Simulation summary

Within Tersoff (force field), GeSi7 in Cm is found to have a cell volume per atom of 20.3 A^3/atom.

Within r2SCAN, Al5P2As2Sb in R3m is found to have a cell volume per atom of 23.1 A^3/atom.

CoNiAgCu in Pmm2 was studied in LDA, where its cell volume per atom equals 11.8 A^3/atom.

Ti6NiAl in Pm-3 was studied in r2SCAN, where its cell volume per atom equals 15.7 A^3/atom.

Pb2CrReO6 in Fm-3m was studied in PBEsol (remark: doubtful), where its cell volume per atom equals 11.9 A^3/atom.

LiTiIrSi in F-43m was studied in MACE-MPA-0 (machine-learned potential), where its cell volume per atom equals 13.6 A^3/atom.

Within rev-vdW-DF2, Bi2TeI in R-3m ((0001)-plane biaxial strain: -1.6%) is found to have a cell volume per atom of 37.5 A^3/atom.

C4H4N2O3 in P-1 was studied in HSE06+D3, where its cell volume per atom equals 8.9 A^3/atom. In the lab, it shows a volume of 9.08 Å³/atom (150 K, diffraction).

W3S2Se4 in P3m1 (uniaxial strain ε = +0.5% along [11-20]) was studied in r2SCAN+D3(BJ), where its cell volume per atom equals 20.3 A^3/atom.

Magnéli phase V9O17 ((001)-plane biaxial strain: -0.75%) was studied in SevenNet-l3i5 (machine-learned potential), where its cell volume per atom equals 10.5 A^3/atom. As measured, unstrained V9O17 (P-1) has a volume of 9.96 Å³/atom (diffraction).

Within WC, CN in Pnnm is found to have a cell volume per atom of 6.1 A^3/atom.

CoCu in P3m1 (at 2 GPa) was studied in PBEsol, where its cell volume per atom equals 10.7 A^3/atom.

Within PBEsol, Ru2RhCo4Ni in P4/mmm is found to have a cell volume per atom of 11.4 A^3/atom.

Ag4NiIn3 in P2/m was studied in PBEsol, where its cell volume per atom equals 17.9 A^3/atom.

MgCd3STe3 in P3m1 was studied in PBEsol, where its cell volume per atom equals 31.0 A^3/atom.

Within r2SCAN, Ir2PtGa3 in P4/mmm is found to have a cell volume per atom of 14.2 A^3/atom.

Ta3Co3Al2 in R32 was studied in N12, where its cell volume per atom equals 14.0 A^3/atom.

Within HSE06+D3, C7H8N4S in P2_1 (1 GPa) is found to have a cell volume per atom of 9.5 A^3/atom. In experiments on C7H8N4S (P21) at ambient pressure, the volume is 10.49 Å³/atom (296 K, diffraction).

Within r2SCAN, A-type lutetium sesquioxide in P-3m1 is found to have a cell volume per atom of 12.8 A^3/atom. In experiments on Lu2O3 (I213), the volume is 13.94 Å³/atom (diffraction).

Nb2MoS2Se4 in P3m1 (uniaxial strain ε = -1.2% along [11-20]) was studied in rev-vdW-DF2, where its cell volume per atom equals 21.0 A^3/atom.

Within rev-vdW-DF2, ZrSnPt2Se8 in P1 (+2% biaxial strain in the (001) plane) is found to have a cell volume per atom of 24.5 A^3/atom.

Ba2SrPbS4 in P2/m was studied in LDA, where its cell volume per atom equals 28.4 A^3/atom.

Cs2PtBi2 in Cmcm was studied in PBEsol, where its cell volume per atom equals 39.6 A^3/atom.

Within MACE-MPA-0 (machine-learned potential), Mg3Y4Sn in R-3m is found to have a cell volume per atom of 27.1 A^3/atom.